| Compound | Space group | System | experimental value | Functional | Remark | Result |
|---|---|---|---|---|---|---|
| NbWReS6 | - | sheet, +2.4% biaxial strain in its plane | - | DFT-LDA | - | conduction band minimum below the vacuum level 4.85 eV |
| CaS3 | Pmm2 | at 1 GPa | - | DFT (PBEsol) | doubtful: the k-mesh, or the interpolation on it, may be too coarse | distance from Ca to its farthest first-shell neighbor 2.865 Å |
| Cs2CdSe2O6 | R-3m | - | volume 18.52 Å³/atom (298 K, diffraction) | DFT-LDA | - | V/N 17.8 Å³ per atom |
| GeCSi10 | Cm | +1.12% shear strain between [010] and [001] | - | DFT-LDA | doubtful: the gap is so narrow that the bands may be crossed or inverted | calculated band gap 0.03 eV |
| Ga2AlAs2Sb | Cm | - | - | PET-OMat-S (machine-learned potential) | - | formation enthalpy -0.29 eV atom⁻¹ |
| IrPtSi2 | Pmm2 | - | - | DFT (PBE) | - | formation enthalpy -0.55 eV atom⁻¹ |
| Cs2SnBr4Cl2 | I4/mmm | - | - | AM05 | - | shear modulus (VRH average) 4.50 GPa; VRH Young's modulus 11.29 GPa; elastic stiffness coefficient c11 14.49 GPa; elastic stiffness coefficient c12 3.40 GPa; elastic stiffness coefficient c13 5.26 GPa |
| ordered In0.5Ga1.5O3 | Cm | +1.5% biaxial strain in the (010) plane | - | MACE-MPA-0 (machine-learned potential) | - | V/N 12.1 Å³ per atom |
| NiO8Cl2 | - | sheet | - | hybrid DFT (HSE06) | - | maximum site-projected spin moment 1.757 μB |
| PtCu | Cmmm | at 12 GPa | - | LAK | - | V/N 13.6 Å³ per atom |
| Ni3Si5Bi | P3m1 | - | - | SevenNet-0 (machine-learned potential) | - | wavenumber of the lowest-lying optical phonon at the Brillouin zone centre (negative if imaginary) 30.94 cm-1 |
| MgCdZn2O4 | Amm2 | +1.5% shear strain between [001] and [010] | - | DFT (PBEsol) | - | mean nearest-neighbour distance 1.989 Å; shortest center-to-vertex distance in the Mg coordination polyhedron 1.978 Å; distance from Mg to its farthest first-shell neighbor 2.023 Å |
| trigonal Te | - | - | electron mass 0.08 m_e | DFT (r2SCAN) | - | average electron effective mass 0.10 m_e |
| ordered Na0.5Li2.5P | P3m1 | +2% biaxial strain in the (0001) plane, other dimensions held | - | mBJ | - | calculated band gap 2.00 eV |
| TiVO4 | I-4m2 | started as F222 | - | PET-OMat-S (machine-learned potential) | - | V/N 11.6 Å³ per atom |
| ordered Cd0.6Zn0.4Se | R3m | +0.5% biaxial strain in the (11-20) plane | - | Stillinger-Weber (force field) | - | total energy per atom referenced to zero strain 0.416 meV atom⁻¹; average in-plane normal stress (+ tensile, − compressive) 0.539 GPa |
| MoReS4 | - | sheet, +1% uniaxial strain in its plane, at right angles to a shortest lattice vector | - | DFT (PBE) | - | work function φ 4.49 eV |
| NaSb | P63/mmc | started as NiAs type | - | DFT-LDA | doubtful: it includes the strain energy of another functional's geometry | relative energy E_rel (reference: P21/c structure) 488.1 meV atom⁻¹ |
| SnZnSe2 | P4/mmm | on the lattice of SnZnTe2 | - | rSCAN | - | density of states within about 0.2 eV of the Fermi energy 0.464 states/eV per atom; ⟨vF⟩ 5.570 10⁵ m/s |
| IrCo | R-3m | - | - | DFT (PBE) | not the ground state | density of states within about 0.2 eV of the Fermi energy 1.425 states/eV per atom; ⟨vF⟩ 3.830 10⁵ m/s; spin polarisation near the Fermi level -12.38 %; maximum site-projected spin moment 1.520 μB |
| Hf4Zr2C3N3 | Cm | -1.2% biaxial strain in the (010) plane | - | DFT (PBE) | - | unit-cell parameter a 16.77 Å; cell parameter along the b axis 3.291 Å; length of lattice vector c 5.596 Å; density 11.11 g/cm3; mean nearest-neighbour distance 2.261 Å; shortest center-to-vertex distance in the Zr coordination polyhedron 2.269 Å |
| CdHgZn2S4 | P3m1 | on the lattice of MgHgZn2S4 | - | DFT (PBEsol) | - | calculated minimum direct energy gap 0.578 eV |
| Cs2MgMnF6 | R3m | - | - | PBE+U | - | V/N 17.4 Å³ per atom |
| CuGaO2 | I4mm | at 12 GPa | CuGaO2 (phase not stated) at ambient pressure: optical gap 3.6 eV (direct absorption edge, at F and L points) | r2SCAN+D3(BJ) | - | calculated band gap 0.00 eV |